Simulation summary

| Compound | Space group | Functional | Mean atomic volume [Å³/atom] | experiment |
|---|---|---|---|---|
| strontium tin selenide Sr2SnSe5 | P21212 | r2SCAN+D4 | 27.4 | volume = 26.99 Å³/atom (293 K, diffraction) |